Simulation summary

According to LDA, the (001) surface of Ta2TiC3 (I4/mmm) (13.2 Å film) has a calculated energy band gap of 0.0 eV.

At the AM05 level, ordered Cd$_{0.25}$Zn$_{0.75}$O (Pm) shows a calculated energy band gap of 0.4 eV. When Cd0.25Zn0.75O (alloy, P63mc) is measured, the band gap is 2.46 eV (film, near-band-edge luminescence).